1. MoS3 [Pnma]: TASK calculated minimum direct band gap 1.456 eV
2. AgAu3Bi4O8 [Imm2]: HLE17 calculated minimum direct band gap 2.498 eV
3. C14H12Cl6Si2 [P-1], at 1.5 GPa: DD-PBE0 calculated minimum direct band gap 6.477 eV
4. monoclinic CaMg5Se6 [No. 12]: r²SCAN calculated minimum direct band gap 3.195 eV
5. orthorhombic ordered Ga0.8Al0.2As0.2P0.8 [No. 44]: r²SCAN calculated minimum direct band gap 1.741 eV
6. Hg4Zn3Te7 [R3m], R3m order with 14% unlike pairs: HSE calculated minimum direct band gap 0.424 eV
7. Ta3NbO6 [P-1], +2.4% uniaxial strain along [100]: r2SCANh calculated minimum direct band gap 1.101 eV
8. orthorhombic SrLuCuS2Se [No. 63]: HSE calculated minimum direct band gap 2.296 eV
9. trigonal HfSnS4 [No. 164], on the lattice of HfTiS4: HISS+SOC calculated minimum direct band gap 2.510 eV
10. Ca2BiI [R-3m]: TASK calculated minimum direct band gap 2.609 eV
11. Mg2CdI6 [C2/m], at 8 GPa: HSE06+D3 calculated minimum direct band gap 3.092 eV, m_h* (harmonic average over directions) 0.660 mₑ
12. trigonal Sn3Ge2Si7 [No. 156], +2% biaxial strain in the (11-20) plane: HISS+SOC calculated minimum direct band gap 0.722 eV
13. cubic cesium hexafluorostannate [No. 225]: TASK calculated minimum direct band gap 8.456 eV
14. PS2 [C2/m]: rev-vdW-DF2 calculated minimum direct band gap 1.342 eV
15. tetragonal Ag2Li2TiS4 [No. 121], +2% uniaxial strain along [001], other dimensions held: PBE0 calculated minimum direct band gap 3.961 eV, median ħω of optical transitions 6.717 eV
16. monoclinic C6Cl2N2S4 [No. 14], at 2 GPa: HSE06+D3(BJ) calculated minimum direct band gap 1.332 eV
17. Tl3TeO3F3 [R3]: revPBE0 calculated minimum direct band gap 4.725 eV, median ħω of optical transitions 8.832 eV
18. tetragonal ordered MgS0.5Se0.25Te0.25 [No. 115]: HSEsol calculated minimum direct band gap 2.603 eV, m_h* (harmonic average over directions) 0.623 mₑ
19. triclinic C8H20Cu2I2N4S4 [No. 2], -0.75% biaxial strain in the (010) plane: SOGGA calculated minimum direct band gap 2.027 eV
20. trigonal ordered GaSe0.75S0.25 [No. 156]: DFT-LDA calculated minimum direct band gap 0.864 eV
21. Mg3Hg2S3Te2 [I-4m2]: MS2 calculated minimum direct band gap 0.698 eV
22. C14H4S12 [P-1], +3% uniaxial strain along [010], other dimensions held: HSE06+D3 (remark: doubtful: the cells may differ in a second way, such as a distortion that only some of them made, so their differences needn't come from the stated change) calculated minimum direct band gap 2.172 eV, strain-induced change in total energy 0.411 meV/atom, axial stress under uniaxial loading (tensile positive) 0.342 GPa
23. K2PbHfSe4 [P2/m]: r2SCANh calculated minimum direct band gap 1.401 eV
24. triclinic C20H17N3O3 [No. 1]: r2SCAN+D3(BJ) calculated minimum direct band gap 3.204 eV
25. tetragonal Zn4O3S [No. 121]: SG4 calculated minimum direct band gap 0.758 eV
26. ScAl3B2N6 [P3m1], at 10 GPa: GGA-PBEsol calculated minimum direct band gap 2.150 eV
27. orthorhombic C4H12Si [No. 62], at 4 GPa: DD-r2SCANH calculated minimum direct band gap 9.855 eV
28. tetragonal MgScAlTe4 [No. 82], +0.5% uniaxial strain along [110]: HSE calculated minimum direct band gap 2.514 eV, strain-induced change in total energy 0.094 meV/atom, axial stress under uniaxial loading (tensile positive) 0.177 GPa
29. trigonal CaCd2P2 [No. 164]: HSE06@PBE calculated minimum direct band gap 1.665 eV [lab value: band gap 1.58 eV (powder, photoluminescence)]
30. Ga2STe2 [C2/m]: HSE06+D3(BJ) calculated minimum direct band gap 1.645 eV
31. trigonal AlAsSiS [No. 156]: RS-DDH calculated minimum direct band gap 2.835 eV, median ħω of optical transitions 5.685 eV
32. orthorhombic ordered Cd0.5Hg0.5Se0.25Te0.75 [No. 42]: HSE calculated minimum direct band gap 0.613 eV